DFT results

[HSE06+D3] bismuth chloride BiCl₃ (#36): theoretical energy gap = 3.90 eV
[DFT (r2SCAN)] ruthenium osmium iridium phosphide RuOsIrP₂ (#156): theoretical energy gap = 0.00 eV
[hybrid DFT (HSE06)] Bi₃YO₄Cl₄ (#25): theoretical energy gap = 3.80 eV
[DFT (r2SCAN)] zinc zirconium tantalum oxide ZnZrTa₂O₈ (#3): theoretical energy gap = 4.15 eV
[hybrid DFT (HSE06)] TiOF₂ (#5): theoretical energy gap = 4.24 eV [experimental value: TiOF2 (cubic, Pm-3m): band gap 2.97 eV (powder, UV-Vis diffuse reflectance)]
[hybrid DFT (HSE06)] tantalum rhenium oxide TaReO₆ (#146): theoretical energy gap = 2.73 eV
[evGW0] Tl2C2O5 (C2/c): theoretical energy gap = 5.54 eV
[DD-r²SCANH with spin-orbit coupling] Ga₂CdO₄ spinel: theoretical energy gap = 4.42 eV [experimental value: band gap 3.5 eV (powder, diffuse reflectance)]